Calculated properties

According to revTPSS, cubic SrVO3 (space group Pm-3m) (+6.75% shear strain between [110] and [001]) (remark: doubtful: the k-mesh, or the interpolation on it, may be too coarse) has a DOS spin polarization near E_F of 20.16 % and a highest spin moment of any atom of 0.354 μB.
At the r²SCAN+D3(BJ) level, Hf1 Se2 Te2 V1 (space group Cm) shows a DOS spin polarization near E_F of 52.59 %, a VRH shear modulus G of 18.47 GPa, a Young's modulus (Voigt–Reuss–Hill average) of 46.39 GPa, a highest spin moment of any atom of 1.638 μB and a ν_H of 0.256.
At the OFR2 level, B2 Dy1 Fe3 (space group P6/mmm) shows a DOS spin polarization near E_F of -60.82 % and a highest spin moment of any atom of 4.609 μB.
According to PBEsol, Co1 Pt7 (space group Fm-3m) (under biaxial strain of +2% in the (001) plane) has a DOS spin polarization near E_F of -33.62 %, a highest spin moment of any atom of 2.091 μB, an E_MAE (easy axis > 0) of -0.038 meV atom⁻¹, an E_MCA/V (easy axis positive) of -0.409 MJ/m³, a μ_orb of the most magnetic element of 0.042 μB and a strain energy E_s of 10.80 meV atom⁻¹.
According to HSE06, PuSi3 (space group Pm-3m) (remark: not the ground state) has a DOS spin polarization near E_F of 13.79 % and a highest spin moment of any atom of 4.660 μB.
At the PBEsol level, Co1 Ni1 Si2 V2 (space group P-4m2) (under biaxial strain of -0.5% in the (001) plane) (remark: doubtful) shows a DOS spin polarization near E_F of 19.02 %.
At the PBEsol level, Au9 Mn1 Ti2 (space group P4/mmm) shows a DOS spin polarization near E_F of 12.79 % and a highest spin moment of any atom of 4.245 μB.
At the SOGGA level, RhPt5Ni4 (space group P4/mmm) shows a DOS spin polarization near E_F of -29.72 % and a highest spin moment of any atom of 0.730 μB.
According to r²SCAN, Al1 Nd1 Zn1 (space group P-62m) has a DOS spin polarization near E_F of 54.45 % and a highest spin moment of any atom of 3.042 μB.
At the rVV10 level, FePb4 (space group P4/mcc) shows a DOS spin polarization near E_F of -22.33 % and a highest spin moment of any atom of 2.300 μB.
According to OFR2, O8 Ti3 W1 (space group Immm) (under biaxial strain of +2.4% in the (001) plane) has a DOS spin polarization near E_F of 49.76 % and a highest spin moment of any atom of 0.955 μB.
At the AM05 level, Cr5 Ir1 (space group P4/mmm) (+3% (001) biaxial strain, out-of-plane dimension fixed) (remark: doubtful: the smearing may have much effect on the result) shows a DOS spin polarization near E_F of 19.93 % and a highest spin moment of any atom of 0.985 μB.
At the r²SCAN level, Fe1 Pd1 S2 (space group P-6m2) (under 16 GPa) (remark: doubtful) shows a DOS spin polarization near E_F of 25.97 %, a highest spin moment of any atom of 2.243 μB and a μ_orb of the most magnetic element of 0.029 μB.
At the WC level, Co1 Rh1 Ta1 Zn1 (space group F-43m) (remark: doubtful: the smearing may have much effect on the result) shows a DOS spin polarization near E_F of 12.55 % and a highest spin moment of any atom of 0.259 μB.
At the BEEF-vdW level, Co3 Ni1 Pd2 Pt2 (space group I-4m2) shows a DOS spin polarization near E_F of -70.28 % and a highest spin moment of any atom of 1.928 μB.
According to PBEsol, Ti2WPt3 (space group P3m1) (at 9 GPa) has a DOS spin polarization near E_F of -0.50 % and a highest spin moment of any atom of 0.176 μB.
According to HSE06, gadolinium ditelluride (space group P4/nmm) has a DOS spin polarization near E_F of 12.71 % and a highest spin moment of any atom of 6.892 μB.
According to MGGAC, Cl6 Cu1 Ni1 Rb2 (space group P-3m1) (+2% (0001) biaxial strain, out-of-plane dimension fixed) has a DOS spin polarization near E_F of -100 % and a highest spin moment of any atom of 1.652 μB.
At the PBEsol level, Al2 Co1 Fe4 (space group R-3m) (under 6 GPa) shows a DOS spin polarization near E_F of 32.46 %, a highest spin moment of any atom of 2.001 μB, an E_MAE (easy axis > 0) of 0.084 meV atom⁻¹, an E_MCA/V (easy axis positive) of 1.240 MJ/m³ and a μ_orb of the most magnetic element of 0.038 μB.
According to vdW-DF-cx, MnFe3Pd3Ni (space group Pmm2) has a DOS spin polarization near E_F of -60.02 % and a highest spin moment of any atom of 3.521 μB.
According to r²SCAN, pyrochlore Lu2V2O7 (under 6 GPa) has a DOS spin polarization near E_F of 99.97 % and a highest spin moment of any atom of 1.005 μB. Experimentally, Lu2V2O7 (Fd-3m) at ambient pressure has an ordered moment of 0.95 μB (powder, for V, 5 K, SQUID saturation moment per V).
According to r²SCAN, Fe1 Nb2 O9 Sr3 (space group P-3m1) has a DOS spin polarization near E_F of -95.96 % and a highest spin moment of any atom of 3.779 μB.
According to LDA, NaAu3MnTe4 (space group P-43m) has a DOS spin polarization near E_F of 43.41 % and a highest spin moment of any atom of 3.389 μB.
At the PBEsol level, Co3 Re1 (space group P6_3/mmc) shows a DOS spin polarization near E_F of -0.88 %, a VRH shear modulus G of 150.2 GPa, a Young's modulus (Voigt–Reuss–Hill average) of 388.9 GPa, a single-crystal elastic constant C11 of 560.8 GPa, a single-crystal elastic constant C12 of 221.9 GPa and a single-crystal elastic constant C13 of 189.1 GPa.
At the rev-vdW-DF2 level, iron(III) iodide (space group P6_3/mcm) (keeping the RuI3 lattice) shows a DOS spin polarization near E_F of -87.47 % and a highest spin moment of any atom of 1.040 μB.
At the HSE06 level, Cd1 Ni1 Pt4 (space group P4/mmm) (remark: doubtful) shows a DOS spin polarization near E_F of -18.33 %.
At the PBEsol level, Cl6 Fe1 In2 Pb1 (space group R-3) (-1.6% strain applied along the [11-20] axis) shows a DOS spin polarization near E_F of -100 %, a highest spin moment of any atom of 3.411 μB, a strain energy E_s of 0.319 meV atom⁻¹ and a longitudinal stress in uniaxial tension (+) or compression (−) of -0.257 GPa.
According to LDA, Ag1 Br6 Cu1 Ir1 (space group R3) (under biaxial strain of -1.2% in the (0001) plane) (remark: doubtful: the smearing may have much effect on the result) has a DOS spin polarization near E_F of -19.89 % and a highest spin moment of any atom of 0.207 μB.
At the PBEsol level, Cr2 La1 Si2 (space group I4/mmm) (remark: not the ground state; doubtful) shows a DOS spin polarization near E_F of -15.34 %.
According to r²SCAN, Co3 Ni3 Ru1 (space group R3m) (under biaxial strain of +1.5% in the (0001) plane) has a DOS spin polarization near E_F of -56.33 %, a highest spin moment of any atom of 2.024 μB, a strain energy E_s of 6.644 meV atom⁻¹ and a mean biaxial stress (tension positive) of 6.193 GPa.
According to rev-vdW-DF2, Pt3 Se6 Te2 V1 (space group P3m1) (+1% strain applied along the [11-20] axis) has a DOS spin polarization near E_F of 45.83 %, a highest spin moment of any atom of 1.682 μB, a strain energy E_s of 0.540 meV atom⁻¹ and a longitudinal stress in uniaxial tension (+) or compression (−) of 0.866 GPa.
At the r²SCAN level, ordered RbMo0.5W0.5Cl6 (space group R-3m) (under biaxial strain of +1.5% in the (0001) plane) shows a DOS spin polarization near E_F of 87.96 % and a highest spin moment of any atom of 1.248 μB.